| crystal | space group | system | method | calculated Eg^dir [eV] | lab value |
|---|---|---|---|---|---|
| 1T-hafnium diselenide | P-3m1 | +0.75% biaxial strain in the (0001) plane | rev-vdW-DF2 | 1.393 | unstrained HfSe2 (1T, P-3m1): smallest direct gap 2.02 eV (reflectivity) |
| GeSiO4 | I-4 | on the lattice of SnSiO4 | PBE0 | 6.958 | - |